DFT results

Experiment gives ZrNi2Si2 (I4/mmm) a volume of 13.61 Å³/atom (diffraction). At the BLYP level, the zirconium nickel silicide ZrNi$_{2}$Si$_{2}$ (I4/mmm, no. 139) shows a volume per atom of 14.5 Å³ per atom.
When TiNi (P21/m) is measured, the volume is 13.73 Å³/atom (diffraction). At the r²SCAN level, B19 TiNi (Pmma) shows a volume per atom of 13.3 Å³ per atom.
Measurements on PbHfO3 (Pbam) find a volume of 14.12 Å³/atom (diffraction). According to WC, the lead hafnium oxide PbHfO$_{3}$ (R3m, no. 160) has a volume per atom of 14.3 Å³ per atom.
According to MS-B86bl, LiKHgTe (F-43m) has a volume per atom of 31.1 Å³ per atom.
At the optB88-vdW level, GeO$_{4}$Sn (I4$_{1}$md, no. 109) shows a volume per atom of 11.3 Å³ per atom.
At the r2SCAN+rVV10 level, the indium gallium phosphide InGa$_{6}$P$_{7}$ (R3m, no. 160) (biaxially strained by -2% in the (0001) plane) shows a volume per atom of 20.2 Å³ per atom.
At the GGA-PBEsol level, the potassium actinium lanthanum oxide K$_{2}$AcLaO$_{4}$ (P2/m, no. 10) shows a volume per atom of 19.0 Å³ per atom.
According to mBEEF, the francium thallium iodide FrTlI$_{2}$ (R$\bar{3}$m, no. 166) has a volume per atom of 54.5 Å³ per atom.
As measured, Ga2Se2Te (I41md) has a volume of 28.26 Å³/atom (diffraction). At the AM05 level, Ga2Se2Te (I41md) shows a volume per atom of 29.0 Å³ per atom.
According to MACE-MPA-0 (machine-learned potential), the Nb-Au compound Nb$_{7}$Au (P4/mmm, no. 123) has a volume per atom of 18.1 Å³ per atom.
According to r²SCAN, the Ta-Ir-Co-Al compound TaIrCoAl (R3m, no. 160) (biaxially strained by -3% in the (110) plane) has a volume per atom of 13.8 Å³ per atom.
At the r2SCAN+D3(BJ) level, H$_{2}$IK (P2$_{1}$/m, no. 11) (remark: doubtful) shows a volume per atom of 28.0 Å³ per atom.
At the GGA-PBEsol level, the tantalum silicide Ta$_{2}$Si (I4/mcm, no. 140) (+1.2% uniaxial deformation along [100]) shows a volume per atom of 15.9 Å³ per atom.
According to r²SCAN, AsIn$_{3}$P$_{2}$ (P$\bar{3}$m1, no. 164) (-1% uniaxial deformation along [0001]) has a volume per atom of 21.4 Å³ per atom.
At the HSE level, HgAl4Sb4S (R3m) shows a volume per atom of 28.7 Å³ per atom.
At the GGA-PBEsol level, LuScCu2O2S2 (P4mm) shows a volume per atom of 13.7 Å³ per atom.